DFT results

- Ti3HfO8 [#65], biaxial ε_∥ = +1%, (001) plane: DFT (PBEsol) (remark: without LO-TO splitting) ω_max(Γ) 780 1/cm
- ReMoTe4 [#187]: vdW-DF-cx atomic volume 25.0 A^3/atom
- NiAs-type CrSe, [1-100]–[0001] shear strain: +5.4%: HSE06 hybrid DFT (remark: not the ground state) largest atomic spin magnetic moment 3.940 Bohr magnetons [measured: unstrained CrSe (P63/mmc): ordered moment = 2.9 μB (powder, for Cr, in the basal plane, neutron diffraction)]
- Ag3W [#139]: SevenNet-l3i5 (machine-learned potential) G_Hill 36.94 GPa, VRH-averaged elastic modulus E 101.4 GPa, single-crystal elastic constant C11 183.9 GPa, single-crystal elastic constant C12 141.7 GPa, single-crystal elastic constant C13 122.2 GPa, single-crystal elastic constant C33 125.5 GPa